PdAsS (space group Pnma); r2SCAN; mean atomic volume: 20.8 Å³ per atom [expt.: PdAsS (P213): volume 17.56 Å³/atom (diffraction)]
LiZnSiPN₄ (space group Pc); r²SCAN+rVV10; mean atomic volume: 9.7 Å³ per atom
CsRbO (space group R3m); r²SCAN+rVV10; mean atomic volume: 29.4 Å³ per atom
Mo2Ga3B2 (space group Cmmm); r2SCAN; mean atomic volume: 12.1 Å³ per atom
WRe₂Al (space group P6₃/mmc); r2SCAN; mean atomic volume: 15.0 Å³ per atom
Li₃FeF₆ (space group R3); r²SCANh; mean atomic volume: 9.7 Å³ per atom
ZrRh (space group Cmcm); r2SCAN; mean atomic volume: 18.1 Å³ per atom [expt.: ZrRh (Pm-3m): volume 17.24 Å³/atom (diffraction)]
LiCaYIr₃ (space group R3m); r2SCAN; mean atomic volume: 17.6 Å³ per atom
Cd(OH)₂ (space group P-3m1); r²SCAN+rVV10; mean atomic volume: 9.7 Å³ per atom [expt.: Cd(OH)2 (Cm): volume 9.85 Å³/atom (diffraction)]
Na3Li4Zn3Cl13 (space group P63); PBEsol; mean atomic volume: 23.4 Å³ per atom
Hf₂Mo₃Ge (space group P6₃/mmc); r2SCAN; mean atomic volume: 17.5 Å³ per atom
Al₂CF₂ (space group P3m1); r²SCAN+D4; mean atomic volume: 10.6 Å³ per atom